Calculated properties

Co (cobalt) (Fm$\bar{3}$m) was studied in DFT (PBE), where its magnetization M equals 1.66 Bohr magnetons per atom. In the lab, it shows a saturation moment per atom of 1.7 μB (close-packed cubic).

Within DFT (PBEsol), Co$_{3}$Ge$_{2}$ (P$\bar{6}$m2) (uniaxial strain ε = +0.75% along [0001]) is found to have a magnetization M of 0.39 Bohr magnetons per atom.

Within DFT-LDA, NaCl-type cerium antimonide (+2% biaxial strain in (001), no Poisson relaxation) is found to have a magnetization M of 0.51 Bohr magnetons per atom. When unstrained CeSb (field-aligned paramagnetic phase above the 1/3 plateau, Fm-3m) is measured, the saturation moment per atom is 1 μB (single crystal, SQUID magnetometry).

Within WC, MnFe$_{7}$ (Cmmm) ((010) biaxial strain, ε = +0.5%) is found to have a magnetization M of 1.99 Bohr magnetons per atom.

Within WC, Fe$_{2}$Co$_{3}$Pt$_{3}$ (R$\bar{3}$m) is found to have a magnetization M of 1.51 Bohr magnetons per atom.

Fe$_{3}$NiO (Pm$\bar{3}$m) (in the Fe$_{3}$NiN lattice) was studied in r2SCAN meta-GGA, where its magnetization M equals 1.61 Bohr magnetons per atom.

CuWO$_{4}$ (copper(II) tungstate) (P$\bar{1}$) (uniaxial strain ε = -1% along [010]) was studied in DFT (PBE) (remark: doubtful), where its magnetization M equals 0.17 Bohr magnetons per atom.

A free-standing 2D crystal of H$_{2}$FeO$_{2}$ was studied in WC, where its magnetization M equals 0.80 Bohr magnetons per atom.

Within DFT (PBE), CsCl-type TiCu is found to have a magnetization M of 0.47 Bohr magnetons per atom.

CoNiGeSi (Pmm2) (+2.4% biaxial strain in (010), no Poisson relaxation) was studied in DFT (PBEsol), where its magnetization M equals 0.08 Bohr magnetons per atom.

HfCoNiSi$_{2}$ (I$\bar{4}$m2) (uniaxial strain ε = +3% along [001]) was studied in r2SCAN meta-GGA, where its magnetization M equals 0.22 Bohr magnetons per atom.

La$_{2}$CoAlO$_{6}$ (P4/mmm) was studied in HSE06 hybrid DFT, where its magnetization M equals 0.00 Bohr magnetons per atom.

Within DFT-LDA, MnPdTe$_{2}$ (P$\bar{3}$m1) (uniaxial strain ε = -0.5% along [0001]) is found to have a magnetization M of 0.86 Bohr magnetons per atom.

Within mBJ, MnSO$_{4}$ (manganese sulphate) (Cmcm) (AFM stacking of FM (001) layers) is found to have a magnetization M of 0.00 Bohr magnetons per atom.

Within r2SCAN meta-GGA, a free-standing 2D crystal of TbLaTe$_{6}$ is found to have a magnetization M of 0.75 Bohr magnetons per atom.

SbVO4 (I-4m2) was studied in PBEsol+U (remark: not the ground state), where its magnetization M equals 0.33 Bohr magnetons per atom.

IrCo$_{3}$ (R$\bar{3}$m) was studied in LAK, where its magnetization M equals 1.63 Bohr magnetons per atom.

AuFeV2O7 (C2) was studied in DFT (PBE), where its magnetization M equals 0.45 Bohr magnetons per atom.

Within PBE+U, Gd3Zn6Ga2 (I4mm) is found to have a magnetization M of 1.34 Bohr magnetons per atom.

hexagonal MnNiGe (P6$_{3}$/mmc) (uniaxial strain ε = +1.5% along [1$\bar{1}$00]) was studied in DFT (PBE), where its magnetization M equals 1.00 Bohr magnetons per atom.

Mg$_{2}$Mn$_{3}$AlSe$_{8}$ (R$\bar{3}$m) ((11$\bar{2}$0) biaxial strain, ε = +2%) was studied in DFT (PBEsol), where its magnetization M equals 0.85 Bohr magnetons per atom.

Within r2SCAN meta-GGA, CaCu5-type LaCo5 (P6/mmm) (at 12 GPa) is found to have a magnetization M of 1.24 Bohr magnetons per atom. In the lab, LaCo5 (P6/mmm) at ambient pressure shows a saturation moment per atom of 1.21 μB.

BaCaMn$_{2}$O$_{6}$ (P4/mmm) was studied in HSE06 hybrid DFT (remark: not the ground state), where its magnetization M equals 0.60 Bohr magnetons per atom.

CoAl (cobalt aluminide) (R$\bar{3}$m) (in the AgAl lattice) was studied in DFT (PBE), where its magnetization M equals 0.79 Bohr magnetons per atom.

Within RPBE, Ba$_{3}$IrMn$_{2}$O$_{9}$ (R3m) ((0001) biaxial strain, ε = -3%) is found to have a magnetization M of 0.05 Bohr magnetons per atom.

Within PBE0, CsFeS2 (Immm) (+1.5% uniaxial strain along [010]) is found to have a magnetization M of 0.00 Bohr magnetons per atom.

PbFe$_{2}$SnO$_{6}$ (R3) was studied in DFT (PBEsol), where its magnetization M equals 0.00 Bohr magnetons per atom.

Co$_{3}$Ag$_{3}$Sn$_{2}$ (P4mm) (under an applied pressure of 10 GPa) was studied in DFT (PBEsol), where its magnetization M equals 0.09 Bohr magnetons per atom.

Bi$_{2}$RuFeO$_{6}$ (Cm) was studied in DFT (PBE), where its magnetization M equals 0.58 Bohr magnetons per atom.

Within DFT-LDA, CrTaSe2Te2 (P-6m2) (remark: not the ground state) is found to have a magnetization M of 0.31 Bohr magnetons per atom.

Within DFT (PBE), inverse spinel Co2SnO4 (Imma) (remark: not the ground state) is found to have a magnetization M of 0.86 Bohr magnetons per atom.

Within DFT-LDA, WReS$_{2}$Se$_{2}$ (P$\bar{6}$m2) is found to have a magnetization M of 0.00 Bohr magnetons per atom.